DFT results

We ran DFT (r2SCAN) on NaLiSi2O5·2H2O (C2/c) (remark: without LO-TO splitting) and found that its highest optical phonon frequency at Γ is 3612 cm⁻¹.
When monoclinic tantalum trisulfide (temp. 600 K) is calculated with r2SCAN+rVV10, the median heat-carrier speed in the least thermally conductive direction is 1.5 km s⁻¹ and the κ-weighted median phonon lifetime for transport along the least conductive direction is 41 ps.
We ran r2SCAN+rVV10 on Ba2InAlSe5 (Cmc21) and found that its high-frequency edge of the phonon DOS is 407 cm⁻¹, its highest LO phonon frequency at Γ is 407 cm⁻¹, its DOS-weighted average phonon frequency ω_av is 136 cm⁻¹, its Debye temperature Θ_D based on the mean phonon frequency ⟨ω⟩ is 261 K, its largest phonon DOS gap is 77 cm⁻¹ and its vibrational energy at 0 K is 25.3 meV per atom.
When brookite titanium dioxide (Pbca, No. 61) (temp. 300 K) is calculated with DFT (r2SCAN), the lattice thermal conductivity (κ_l) along [100] is 5.3 W/mK, the κ_lat (b axis) is 5.2 W/mK and the κ_L along c is 6.0 W/mK. Experiment gives TiO2 (rutile, P42/mnm) a thermal conductivity of 8.8 W/(m K) (single crystal, in the basal plane, 313 K) and a thermal conductivity of 9.69 W/(m K) (single crystal, along c, 311 K, high vacuum apparatus).
When Ca₂Al₂SiO₇ (C2AS) (P2₁, No. 4) is calculated with DFT (r2SCAN), the average Ca vibrational frequency ω_av is 194 cm⁻¹, the average Al vibrational frequency ω_av is 491 cm⁻¹, the average Si vibrational frequency ω_av is 597 cm⁻¹ and the average O vibrational frequency ω_av is 485 cm⁻¹.
When electron carriers in TbCuPb (P6₃mc, No. 186) is calculated with hybrid DFT (HSE06), the 600 K Seebeck coefficient when doped to 1e+18 carriers per cubic centimeter is -20 μV/K, the 600 K Seebeck coefficient when doped to 1e+19 carriers per cubic centimeter is -20 μV/K, the 600 K Seebeck coefficient when doped to 1e+20 carriers per cubic centimeter is -21 μV/K and the 600 K Seebeck coefficient when doped to 1e+21 carriers per cubic centimeter is -23 μV/K.
We ran r2SCAN+rVV10 on CdI2-type magnesium chloride (temp. 300 K) and found that its lattice thermal conductivity (κ_l) along [100] is 11 W/mK, its κ_lat (b axis) is 11 W/mK and its κ_L along c is 1.4 W/mK.
We ran DFT (r2SCAN) on L10 iron palladium and found that its total magnetic moment per atom is 1.75 μB/atom. When Fe0.5Pd0.5 (alloy, Fm-3m) is measured, the saturation moment per atom is 1.604 μB.
When CaSnS₂F (P4/nmm, No. 129) is calculated with r2SCAN + SOC (remark: The undoped crystal's own electrons and holes change the coefficient by 10 μV/K or more up to 10²⁰ per cm³ at 300 K, up to 10²¹ at 600 K and up to 10²¹ at 900 K, and the second set's often at heavier doping and lower temperature too. Those values, of which some even have their sign reversed, hang on the overlap, and on giving electrons and holes the same relaxation time. r2SCAN can close a real gap), the thermopower S (undoped, T = 300 K) is -3 μV/K, the thermopower S (undoped, T = 600 K) is -6 μV/K and the thermopower S (undoped, T = 900 K) is -8 μV/K.
We ran r2SCAN+rVV10 on PbFCl-type barium fluorobromide (temp. 300 K) and found that its κ_L along a in a single 100 nm grain is 2.6 W/mK, its intragrain lattice thermal conductivity along b for a grain size of 100 nm is 2.6 W/mK and its intragranular κ_lat along the c axis (grain size 100 nm) is 1.9 W/mK.
When ZrVO₄F (C2/m, No. 12) is calculated with DFT (r2SCAN), the constant-volume specific heat (Cv, 298 K) is 0.579 J g⁻¹ K⁻¹.
We ran r2SCAN+U on BaCoRuO₆ (P312, No. 149) and found that its average Ba vibrational frequency ω_av is 87 cm⁻¹, its average Co vibrational frequency ω_av is 333 cm⁻¹, its average Ru vibrational frequency ω_av is 271 cm⁻¹ and its average O vibrational frequency ω_av is 445 cm⁻¹.